Calculated properties

Task: estimate the GGA-PBEsol result for C1 K2 N2 (C2/m).
Answer: m$_e$* 0.72 m_e

Task: estimate the r²SCAN result for Ga1 In1 P2 (P3m1) (-1.5% biaxial strain in the (0001) plane).
Answer: m$_e$* 0.18 m_e
Measurements on Ga1 In1 P2 (alloy, F-43m) find an electron mass of 0.092 m_e (film, optically detected cyclotron resonance).

Q: What does rMS-RPBEl give for C22H12S2 (P21)?
A: The m$_e$* is 2.30 m_e.

Q: What does r²SCAN give for Ag2 Mg1 Se4 Sn1 (I$\bar{4}$)?
A: The m$_e$* is 0.12 m_e.